YB4 (P4/mbm) / PBE / density of states within about 0.4 eV of the Fermi energy: 0.118 states/eV per atom
α-PbO, neutral point defect V_O, under -1.5% of biaxial strain in the (001) plane, 32-atom cell, O-rich / PBEsol (remark: doubtful: it includes the strain energy of another functional's geometry) / defect formation enthalpy ΔHf: 3.51 eV
GaAlInAs3 (C2221) / PBEsol / E_form: -0.30 eV/atom
CoMnVSc (P4mm) / MACE-MPA-0 (machine-learned potential) (remark: without LO-TO splitting) / highest Γ-point phonon frequency: 241 cm^-1
zinc-blende GaP (F-43m), (110) surface, 15.4 Å film / PET-OMat-S (machine-learned potential) / γ_surf: 0.75 J m⁻²; vs measured: surface energy = 1.5 J/m² (single crystal, (110) face, indentation bend fracture)
Al4Ga3As7 (Cm), neutral point defect V_As (site 7 of 7), 42-atom cell, from the pure elements / LDA (remark: doubtful: it includes the strain energy of another functional's geometry) / defect formation enthalpy ΔHf: 4.20 eV
ScGeSbTe4 (R3m), point defect Mg_Sb, 1 in 4 / PBE (remark: doubtful: it includes the strain energy of another functional's geometry) / substitutional energy: -1.70 eV
zinc-blende AlAs, point defect Cd_Al, 1 in 27 / PBE / lattice parameter a: 5.743 Å / average of the 4 shortest interatomic distances from the doping site: 2.619 Å / change in cell volume per atom: 0.763 %
NaS2 (110) (I-42d), 10.3 Å film / HSE06@PBE / electron affinity: 3.22 eV
SnC7 (P-43m), Al substituting for Sn, 1 in 4 / PET-OMat-S (machine-learned potential) / substitutional energy: -3.98 eV
AuTlP2 (11-20) (R3m), 8.1 Å film / PBEsol / work function φ: 5.19 eV
In5P4As (R3m) / PBE / E_form: -0.23 eV/atom
barite-type KO4Cl (001), 11.2 Å film / PBE+D3 / ionization energy: 7.32 eV
rock-salt ZrN (Fm-3m) / PBE / volume: 12.0 Å3/atom; vs measured: volume = 11.99 Å³/atom (diffraction)
In2Al3P3As2 (R3m), (11-20) surface, 8.1 Å film / revPBE+D3(BJ) / electron affinity: 3.90 eV
Ga4In3P5As2 (Cm) / PBE / calculated widest band gap in the vicinity of the Fermi level: 0.483 eV / calculated HOMO-LUMO gap: 0.483 eV
CuNiSi (F-43m) / PET-OMat-S (machine-learned potential) / B0: 147 GPa
Mo2Nb2Ge3Si5 (Amm2), neutral point defect V_Ge (site 3 of 3), 36-atom cell, from the pure elements / PBEsol / defect formation enthalpy ΔHf: 3.05 eV
Pb3Se2Te (100) (Immm), 8.9 Å film / LDA (VWN) (remark: doubtful: it includes the strain energy of another functional's geometry) / γ_surf: 0.39 J m⁻²
Sn2CGe (R3m), (11-20) surface, 7.8 Å film / revPBE (remark: doubtful: it includes the strain energy of another functional's geometry) / γ_surf: 0.38 J m⁻²
rock-salt InN (001), 9.4 Å film / PBEsol (remark: doubtful: it includes the strain energy of another functional's geometry) / γ_surf: 0.96 J m⁻²
W3TaSi8 (Fmmm), neutral point defect V_Si (next to 5 Si, 2 Ta and 3 W), 24-atom cell, from the pure elements / PBE / defect formation enthalpy ΔHf: 2.64 eV
Ni4Pt3 (100) (C2/m), 10.7 Å film / PET-OMat-S (machine-learned potential) / γ_surf: 2.45 J m⁻²
Al6AsP5 (P31m) / GFN1-xTB (tight binding) / volume: 21.4 Å3/atom
Sr2LaTaAs4 (C2/m), (100) surface, 21.4 Å film / PET-MAD-S 1.6 (machine-learned potential) / γ_surf: 1.29 J m⁻²
Zn2PBr (R3m), sheet, 2 layers / PET-OMAD-S+D3(BJ) (machine-learned potential) / energy of cleavage: 0.45 J m⁻²
γ-Ni (111), 18.0 Å film / EAM (force field) / γ_surf: 1.63 J m⁻²; vs measured: Ni (Fm-3m): mean surface energy = 2.28 J/m²
PtIrGeSi (010) (P21/m), 7.2 Å film / PBEsol / work function φ: 4.84 eV
Sn2GeSi3N8 (Pm), neutral point defect Ge_Sn (site 1 of 2), 28-atom cell, from the pure elements / SevenNet-0 (machine-learned potential) / defect formation enthalpy ΔHf: -1.26 eV
NaTaO3 (R3c) / SevenNet-l3i5+D3(BJ) (machine-learned potential) (remark: doubtful: the cell is unstable against strain in DFT) / B0: 139 GPa
ReMo3S8 (Pmm2) / vdW-DF-cx / density of states within about 0.4 eV of the Fermi energy: 0.238 states/eV per atom
ordered SnSe0.25S1.75 (P3m1) / r2SCAN+D3(BJ) / calculated bandgap energy: 1.63 eV